Calculated properties

At the PET-OMat-S (machine-learned potential) level, MgCd3Te4 (P3m1) shows a formation enthalpy of -0.6 eV per atom.
According to r2SCAN, SnGe3C2 (Cm) (at 2 GPa) has a unit-cell edge length a of 11.90 Å, a b of 3.310 Å, a lattice parameter c of 5.357 Å, a mass density of 6.180 g cm⁻³, an average nearest-neighbor distance ⟨dNN⟩ of 1.897 Å and a d_min(Ge–first shell) of 2.012 Å.
At the SCAN+rVV10 level, Hg2Pb2AsP2Sb (C2) shows a calculated energy gap of 0.0 eV.
At the r2SCAN level, Fr4SeS5 (Cm) (remark: doubtful) shows a harmonic mean of the directional hole effective masses of 3.743 m₀.
At the HSE06 level, La2Cu (R-3m) shows a density of states within about 0.2 eV of the Fermi energy of 1.048 states/eV per atom and an avg. Fermi velocity vF of 3.818 10⁵ m/s.
According to LDA, alpha-copper indium diselenide has a V/N of 24 Å³ per atom. As measured, it has a volume of 24.29 Å³/atom (diffraction).
At the PET-OMAD-S (machine-learned potential) level, AuSb (Fm-3m) shows a V/N of 23 Å³ per atom.
According to HSE12s, WNb2Mo3 (Amm2) has a density of states within about 0.2 eV of the Fermi energy of 0.407 states/eV per atom.
According to PBEsol, HfTiZn2 (Fm-3m) (remark: doubtful) has an electron-phonon resistivity at 300 K of 25 μΩ cm.
At the vdW-DF3-opt1 level, Pb2Hg2Se3Te (R3m) (remark: doubtful: the gap is so narrow that the bands may be crossed or inverted) shows a calculated smallest direct gap of 0.362 eV.
According to PBEsol, ScZrNi4Ga2 (P-6m2) (in the unit cell of LaZrNi4Ga2) has a density of states within about 0.2 eV of the Fermi energy of 0.707 states/eV per atom.
At the HSE06 level, Mo3Cr5 (P4/mmm) (remark: without LO-TO splitting) shows an ω_max(Γ) of 362 cm⁻¹.
According to LDA, Zr2WN3 (C2/m) has a density of states within about 0.4 eV of the Fermi energy of 0.387 states/eV per atom.
At the PBEsol level, AgCuFe2O4 (P-6m2) shows a unit-cell edge length a of 2.796 Å, a lattice parameter c of 12.07 Å, a mass density of 7.051 g cm⁻³ and an average nearest-neighbor distance ⟨dNN⟩ of 1.909 Å.
According to SCAN+rVV10, ScPd2Mg2 (P-3m1) (in the unit cell of ScPd2In2) has a calculated energy gap of 0.0 eV.
According to HLE16, InGeO3 (P-31m) has a harmonic mean of the directional hole effective masses of 1.063 m₀.